DFT results

tetragonal MoGe2, uniaxial [100] strain of -1.2% by DFT-PBEsol => lowest optical phonon at the zone centre (negative if imaginary) 194.4 cm⁻¹
Zn3CdGa2P2N8 (space group P1) by DFT-HSE06 => lowest optical phonon at the zone centre (negative if imaginary) 108.9 cm⁻¹
SnGeSTe (space group Pm), +0.5% isotropic strain within the (100) plane by rev-vdW-DF2 => energy relative to the unstrained cell 0.253 meV/atom, mean in-plane stress, positive in tension 0.260 GPa
rutile IrO2, uniaxial [001] strain of -1.5% by DFT-r2SCAN => resistivity from phonons at 300 K (in the basal plane) 7.378 μΩ cm, resistivity from phonons at 300 K (along c) 13.02 μΩ cm, electron-phonon coupling constant λ 0.170, electrons' mean free path at 300 K 15.16 nm [experimental value: unstrained IrO2 (rutile, P42/mnm): resistivity = 28 μΩ cm (single crystal, in the basal plane, 300 K, resistivity), resistivity = 49 μΩ cm (single crystal, along c, 300 K, resistivity)]
NiS2 (space group P-3m1) by HSE12s => calculated band gap 0.00 eV [experimental value: NiS2 (cubic pyrite, Pa-3): band gap = 0.3 eV (300 K, optical studies)]
CaSi3Ge (space group Fmm2) by DFT-PBEsol => density 3.455 g/cm³, mean distance to the nearest neighbour 2.612 Å, lattice constant a 6.099 Å, lattice constant b 6.980 Å, lattice constant c 8.894 Å, mean distance from the Si site to its first shell of neighbours 2.816 Å
La2Ag3Si (space group Pmm2) by DFT-PBEsol => longitudinal speed of sound in a polycrystal 3.711 km/s, transverse speed of sound in a polycrystal 1.858 km/s, elastic Debye temperature 218.2 K
BaCdIn3 (space group I4mm) by r2SCAN+rVV10 => density of states within about 0.2 eV of the Fermi level 0.340 states/eV per atom